1. MoTlF$_{6}$ [Fm-3m]: DFT (PBEsol) density of states within about 0.2 eV of the Fermi level 1.037 states/eV per atom, spin polarisation near the Fermi level 100 %, largest spin moment on one atom 0.822 μB
2. Li$_{3}$NiH$_{6}$ [C2/m]: DFT (PBEsol) (remark: doubtful: it relaxed to a cell whose proportions differ from the given one's by over 8%) formation energy -0.27 eV/atom
3. Ir3Ni [P4/mmm], on the lattice of Pt3Ni: MS-B86bl density of states within about 0.2 eV of the Fermi level 1.123 states/eV per atom, mean Fermi velocity 4.101 10⁵ m/s
4. C$_{5}$H$_{12}$O$_{4}$ [I-4], pressurized to 6 GPa: HSE06+D3 lattice constant a 5.826 Å, lattice constant c 7.658 Å, density 1.739 g/cm³, mean distance to the nearest neighbour 1.071 Å, shortest distance from O to its first shell of neighbours 0.991 Å, longest distance from O to its first shell of neighbours 0.991 Å; vs experiment: C5H12O4 (I-4) at ambient pressure: a = 6.087, c = 8.496 Å (15 K, diffraction)